HfCu (Pm-3m) by AM05 -> volume 16 Å³/atom
orthorhombic HfZr₅N₆ (Pmmm), shear strain of +3.6% between the [010] and [100] directions by PET-OMat-S (machine-learned potential) -> energy relative to the unstrained cell 4.958 meV/atom, shear stress 3.712 GPa
tetragonal ordered Sn₀.₁₂₅Ge₀.₁₂₅Si₀.₇₅ (P-42m) by GFN1-xTB (tight binding) (remark: without LO-TO splitting) -> highest zone-center phonon 445 cm-1
orthorhombic In₂TaVO₈ (Amm2), +1.2% [010] uniaxial strain by PBEsol -> longest distance from Ta to its first shell of neighbours 1.901 Å, mean transverse strain -0.572 %
monoclinic TiNbMo₄ (P2/m), at 6 GPa by r2SCAN -> lattice constant a 2.776 Å, lattice constant b 4.417 Å, lattice constant c 7.644 Å, density 9.293 g/cm³, mean distance to the nearest neighbour 2.685 Å, shortest distance from Ti to its first shell of neighbours 2.699 Å
CsCl-type CsI (Pm-3m) by PBE+D3(BJ) -> Poisson's ratio (Hill average) 0.241, longitudinal speed of sound in a polycrystal 2.207 km/s, transverse speed of sound in a polycrystal 1.290 km/s, elastic Debye temperature 117.5 K [measured: Poisson's ratio 0.256 (CsCl type, 300 K, Hill average of measured single-crystal constants, ultrasonic pulse), longitudinal speed of sound 2.225 km/s (CsCl type, 286 K, Hill average from single-crystal constants, ultrasonic pulse), transverse speed of sound 1.267 km/s (CsCl structure, polycrystal, derived from elastic constants and density, VRH average), Debye temperature 127 K (CsCl type, 298 K)]
InAlO3 (I4/mcm) by AM05 -> volume 10 Å³/atom
BSnN2Cl (I-4m2) by PBEsol (remark: doubtful) -> hole mass (harmonic mean over directions) 0.986 m_e
trigonal La₃Ti₂AlO₉ (P-3m1), shear strain of +4.5% between the [0001] and [11-20] directions by PBE -> mean distance to the nearest neighbour 2.071 Å, shortest distance from Al to its first shell of neighbours 1.857 Å, longest distance from Al to its first shell of neighbours 1.938 Å
PdNi6Cu2Sn3 (P-3m1), at 3 GPa by PBE -> density of states within about 0.4 eV of the Fermi level 0.583 states/eV per atom
Na2Cr3GaO8 (C2/c) by PBE+U -> volume 12 Å³/atom
rhombohedral PbSn (R-3m) by PBE -> volume 30 Å³/atom
Ba2RuTaO6 (Fm-3m) by WC -> magnetic moment 0.1 μB/atom
trigonal SrNbPS₆ (P312) by r2SCAN (remark: doubtful: it includes the strain energy of another functional's geometry) -> formation energy -0.9 eV/atom
hexagonal Ni₇Al₂Pb₂ (P-6m2) by PBEsol -> formation energy -0.1 eV/atom
TaWS₂Se₂, two-dimensional crystal, uniaxially strained in-plane by +0.8%, normal to a shortest lattice vector by PBEsol (remark: doubtful) -> work function 5.6 eV
orthorhombic ordered Hf₀.₇₅Ti₀.₂₅N (Pmm2), -2.25% [001] uniaxial strain by PBE -> volume 11 Å³/atom
Mn4Ta2O9 (P-3c1) by PBE+U -> largest spin moment on one atom 4.610 μB [measured: ordered moment 4.8 μB (trigonal corundum-derived, for Mn, 1 K, powder neutron diffraction)]
Ga5P2As2Sb (R3m) by MACE-MPA-0+D3(BJ) (machine-learned potential) -> lowest optical phonon at the zone centre (negative if imaginary) 39.06 cm⁻¹
rhombohedral In₃Al₄P₃As₄ (R3m) by PBEsol -> hole mass (harmonic mean over directions) 0.231 m_e
indium(II) telluride-II, uniaxial ε_[001] = -3%, ε_⊥ = 0 by PBE (remark: without LO-TO splitting) -> highest zone-center phonon 110 cm-1
orthorhombic LaScAl₂O₆ (Imm2) by PBEsol -> formation energy -3.3 eV/atom
orthorhombic MnFe₂Pd₄Ni₅ (Pmm2) by MACE-MPA-0 (machine-learned potential) (remark: without LO-TO splitting) -> highest zone-center phonon 243 cm-1
tetragonal ordered InP₀.₅Sb₀.₅ (P-4m2) by SevenNet-0 (machine-learned potential) (remark: without LO-TO splitting) -> highest zone-center phonon 260 cm-1
monoclinic KBaFe₄As₄ (C2/m) by SCAN -> density of states within about 0.2 eV of the Fermi level 0.625 states/eV per atom, spin polarisation near the Fermi level -2.45 %, largest spin moment on one atom 2.229 μB
orthorhombic GeAs₂S₂Te₂ (Imm2) by PBE -> density 4.699 g/cm³, mean distance to the nearest neighbour 2.485 Å, lattice constant a 5.404 Å, lattice constant b 5.709 Å, lattice constant c 12.41 Å, mean distance from the As site to its first shell of neighbours 2.776 Å
rhombohedral ordered Sc₀.₅Al₀.₅N (R-3m) by PBE (remark: doubtful: it includes the strain energy of another functional's geometry) -> formation energy -1.5 eV/atom
orthorhombic TiPtSi (Pnma) by PBE -> volume 15 Å³/atom
ordered W₀.₅Mo₀.₅Te₂, two-dimensional crystal by PBEsol -> formation energy -0.2 eV/atom
trigonal Ga₃AsSb₂ (P3m1), biaxially strained by +2% in the (0001) plane by PBE+D3 -> density of states within about 0.2 eV of the Fermi level 0.052 states/eV per atom, energy relative to the unstrained cell 6.820 meV/atom, mean in-plane stress, positive in tension 2.148 GPa
monoclinic TiMo (C2/m) by WC (remark: doubtful: it includes the strain energy of another functional's geometry) -> formation energy 0.1 eV/atom
cubic aluminium (Fm-3m), +1% [111] uniaxial strain by EAM (force field) -> volume 16 Å³/atom [measured: unstrained Al (Fm-3m): volume 16.60 Å³/atom (diffraction)]